| compound | symmetry | case | theory | remark | result | lab value |
|---|---|---|---|---|---|---|
| D024 TiPt3 | - | biaxial ε∥ = +1.5%, (10-10) plane | mBEEF | - | average DOS within approximately ±0.4 eV of the Fermi level 0.511 states/eV per atom | - |
| CoAsO4 | Pnc2 | - | r2SCAN+rVV10 | doubtful: two programs disagree under rev-vdW-DF2 | average nearest-neighbor distance 1.822 angstrom | - |
| Ge5Te6 | R-3m, no. 166 | biaxial ε∥ = +2%, (0001) plane | rev-vdW-DF2 | - | mean atomic volume 27.5 Å³/atom | - |
| As5P3 | P1, no. 1 | P1-type order, 75% pairs of dissimilar atoms | PET-OMAD-S+D3(BJ) (machine-learned potential) | - | E_f 0.07 eV atom⁻¹ | - |
| intermetallic Fe5CoRh2 | I4/mmm, no. 139 | biaxial ε∥ = -2.25%, (001) plane | HISS | - | average DOS within approximately ±0.2 eV of the Fermi level 0.150 states/eV per atom; degree of spin polarisation around EF 11.41 %; highest spin magnetic moment among all atomic sites 3.386 μ_B | - |
| rock-salt SrO | - | - | GW (G0W0 from HSE06) | - | calculated smallest valence-to-conduction band gap at the same k-point 5.779 eV | smallest direct gap 5.79 eV (NaCl structure, 2 K, at X) |
| intermetallic PdNi2Co2In | P3m1, no. 156 | - | PBEsol | - | mean atomic volume 12.7 Å³/atom | - |
| N | P-1, no. 2 | at p = 1 GPa | HSE06+D3(BJ) | - | calculated smallest valence-to-conduction band gap at the same k-point 8.964 eV; hole conductivity effective mass (directional harmonic mean) 4.039 m_e | N2 (Pa-3): optical gap 8.5 eV (film, 6 K, VUV absorption) |